formula & symmetry & case & functional & result & measured \\
\hline
GaP & - & - & r2SCAN+rVV10, harmonic & minimum optical phonon frequency at q = 0 (r2SCAN, imaginary given as negative) 363 cm-1; r2SCAN maximum zone-center phonon frequency without the nonanalytic correction 363 cm-1; softest cell-doubling zone-boundary phonon in r2SCAN (imaginary frequencies given as negative) 83 cm-1; r²SCAN minimum phonon frequency (negative if imaginary, otherwise set to 0) 0 cm-1; phonon cutoff frequency from r2SCAN 400 cm-1; average phonon frequency (r2SCAN) 253 cm-1 & highest zone-centre phonon = 365 cm⁻¹ (zincblende, quoted experimental phonon frequency) \\
AlGa$_{3}$N$_{4}$ & #31 & - & r2SCAN, harmonic & minimum optical phonon frequency at q = 0 (r2SCAN, imaginary given as negative) 144 cm-1; r2SCAN maximum zone-center phonon frequency without the nonanalytic correction 735 cm-1; softest cell-doubling zone-boundary phonon in r2SCAN (imaginary frequencies given as negative) 110 cm-1; r²SCAN minimum phonon frequency (negative if imaginary, otherwise set to 0) 0 cm-1; phonon cutoff frequency from r2SCAN 807 cm-1; average phonon frequency (r2SCAN) 448 cm-1 & - \\
Ti$_{3}$CuS$_{6}$ & #148 & element: Cu & r2SCAN, harmonic & minimum optical phonon frequency at q = 0 (r2SCAN, imaginary given as negative) 78 cm-1; r2SCAN maximum zone-center phonon frequency without the nonanalytic correction 393 cm-1; softest cell-doubling zone-boundary phonon in r2SCAN (imaginary frequencies given as negative) 51 cm-1; r²SCAN minimum phonon frequency (negative if imaginary, otherwise set to 0) 0 cm-1; phonon cutoff frequency from r2SCAN 421 cm-1; average phonon frequency (r2SCAN) 225 cm-1 & - \\
Ba3La(BO3)3 & R-3 & - & r2SCAN, harmonic & minimum optical phonon frequency at q = 0 (r2SCAN, imaginary given as negative) 43 cm-1; r2SCAN maximum zone-center phonon frequency without the nonanalytic correction 1283 cm-1; softest cell-doubling zone-boundary phonon in r2SCAN (imaginary frequencies given as negative) 37 cm-1; r²SCAN minimum phonon frequency (negative if imaginary, otherwise set to 0) 0 cm-1; phonon cutoff frequency from r2SCAN 1323 cm-1; average phonon frequency (r2SCAN) 433 cm-1 & - \\
Os$_{3}$P$_{3}$Te$_{2}$Se & #14 & element: Te & r2SCAN+rVV10, harmonic & minimum optical phonon frequency at q = 0 (r2SCAN, imaginary given as negative) 57 cm-1; r2SCAN maximum zone-center phonon frequency without the nonanalytic correction 507 cm-1; softest cell-doubling zone-boundary phonon in r2SCAN (imaginary frequencies given as negative) 30 cm-1; r²SCAN minimum phonon frequency (negative if imaginary, otherwise set to 0) 0 cm-1; phonon cutoff frequency from r2SCAN 508 cm-1; average phonon frequency (r2SCAN) 241 cm-1 & - \\
Ta$_{2}$CP & #194 & - & r2SCAN, harmonic & minimum optical phonon frequency at q = 0 (r2SCAN, imaginary given as negative) 90 cm-1; r2SCAN maximum zone-center phonon frequency without the nonanalytic correction 629 cm-1; softest cell-doubling zone-boundary phonon in r2SCAN (imaginary frequencies given as negative) 57 cm-1; r²SCAN minimum phonon frequency (negative if imaginary, otherwise set to 0) 0 cm-1; phonon cutoff frequency from r2SCAN 638 cm-1; average phonon frequency (r2SCAN) 305 cm-1 & - \\
Li3MgNiO2F3 & I4mm & - & harmonic phonons (r2SCAN, with PBEsol+U's Born charges) & minimum optical phonon frequency at q = 0 (r2SCAN, imaginary given as negative) 137 cm-1; r2SCAN maximum zone-center phonon frequency without the nonanalytic correction 614 cm-1; softest cell-doubling zone-boundary phonon in r2SCAN (imaginary frequencies given as negative) 61 cm-1; r²SCAN minimum phonon frequency (negative if imaginary, otherwise set to 0) 0 cm-1; phonon cutoff frequency from r2SCAN 674 cm-1; average phonon frequency (r2SCAN) 338 cm-1 & - \\
MgO$_{2}$ & #140 & - & r2SCAN, harmonic & minimum optical phonon frequency at q = 0 (r2SCAN, imaginary given as negative) 278 cm-1; r2SCAN maximum zone-center phonon frequency without the nonanalytic correction 921 cm-1; softest cell-doubling zone-boundary phonon in r2SCAN (imaginary frequencies given as negative) 153 cm-1; r²SCAN minimum phonon frequency (negative if imaginary, otherwise set to 0) 0 cm-1; phonon cutoff frequency from r2SCAN 921 cm-1; average phonon frequency (r2SCAN) 417 cm-1 & - \\
Li2PdSi & F-43m & - & r2SCAN, harmonic & minimum optical phonon frequency at q = 0 (r2SCAN, imaginary given as negative) 202 cm-1; r2SCAN maximum zone-center phonon frequency without the nonanalytic correction 454 cm-1; softest cell-doubling zone-boundary phonon in r2SCAN (imaginary frequencies given as negative) 88 cm-1; r²SCAN minimum phonon frequency (negative if imaginary, otherwise set to 0) 0 cm-1; phonon cutoff frequency from r2SCAN 472 cm-1; average phonon frequency (r2SCAN) 275 cm-1 & - \\
BeTa2O6 & P42/mnm & - & r2SCAN, harmonic & minimum optical phonon frequency at q = 0 (r2SCAN, imaginary given as negative) -328 cm-1; r2SCAN maximum zone-center phonon frequency without the nonanalytic correction 891 cm-1; softest cell-doubling zone-boundary phonon in r2SCAN (imaginary frequencies given as negative) -327 cm-1; r²SCAN minimum phonon frequency (negative if imaginary, otherwise set to 0) -328 cm-1; phonon cutoff frequency from r2SCAN 891 cm-1 & - \\
La3ThSi8 & P6/mmm & - & r2SCAN, harmonic & minimum optical phonon frequency at q = 0 (r2SCAN, imaginary given as negative) 83 cm-1; r2SCAN maximum zone-center phonon frequency without the nonanalytic correction 396 cm-1; softest cell-doubling zone-boundary phonon in r2SCAN (imaginary frequencies given as negative) 49 cm-1; r²SCAN minimum phonon frequency (negative if imaginary, otherwise set to 0) 0 cm-1; phonon cutoff frequency from r2SCAN 403 cm-1; average phonon frequency (r2SCAN) 195 cm-1 & - \\
Tc$_{3}$MoTa$_{3}$ & #65 & - & r2SCAN, harmonic & minimum optical phonon frequency at q = 0 (r2SCAN, imaginary given as negative) 57 cm-1; r2SCAN maximum zone-center phonon frequency without the nonanalytic correction 254 cm-1; softest cell-doubling zone-boundary phonon in r2SCAN (imaginary frequencies given as negative) 29 cm-1; r²SCAN minimum phonon frequency (negative if imaginary, otherwise set to 0) 0 cm-1; phonon cutoff frequency from r2SCAN 265 cm-1; average phonon frequency (r2SCAN) 184 cm-1 & - \\
OsIr3Al4 & Im-3m & - & r2SCAN, harmonic & minimum optical phonon frequency at q = 0 (r2SCAN, imaginary given as negative) 132 cm-1; r2SCAN maximum zone-center phonon frequency without the nonanalytic correction 356 cm-1; softest cell-doubling zone-boundary phonon in r2SCAN (imaginary frequencies given as negative) 101 cm-1; r²SCAN minimum phonon frequency (negative if imaginary, otherwise set to 0) 0 cm-1; phonon cutoff frequency from r2SCAN 454 cm-1; average phonon frequency (r2SCAN) 237 cm-1 & - \\
Hf$_{2}$KCs$_{3}$O$_{6}$ & #40 & - & r2SCAN, harmonic & minimum optical phonon frequency at q = 0 (r2SCAN, imaginary given as negative) 26 cm-1; r2SCAN maximum zone-center phonon frequency without the nonanalytic correction 712 cm-1; softest cell-doubling zone-boundary phonon in r2SCAN (imaginary frequencies given as negative) 17 cm-1; r²SCAN minimum phonon frequency (negative if imaginary, otherwise set to 0) 0 cm-1; phonon cutoff frequency from r2SCAN 734 cm-1; average phonon frequency (r2SCAN) 243 cm-1 & - \\
LiCuAl7O14H5 & R3m & - & r2SCAN, harmonic & minimum optical phonon frequency at q = 0 (r2SCAN, imaginary given as negative) 29 cm-1; r2SCAN maximum zone-center phonon frequency without the nonanalytic correction 2042 cm-1; phonon cutoff frequency from r2SCAN 2043 cm-1 & - \\
ScAl2N3 & Cmc21 & - & r2SCAN, harmonic & minimum optical phonon frequency at q = 0 (r2SCAN, imaginary given as negative) 217 cm-1; r2SCAN maximum zone-center phonon frequency without the nonanalytic correction 736 cm-1; softest cell-doubling zone-boundary phonon in r2SCAN (imaginary frequencies given as negative) 122 cm-1; r²SCAN minimum phonon frequency (negative if imaginary, otherwise set to 0) 0 cm-1; phonon cutoff frequency from r2SCAN 867 cm-1; average phonon frequency (r2SCAN) 477 cm-1 & - \\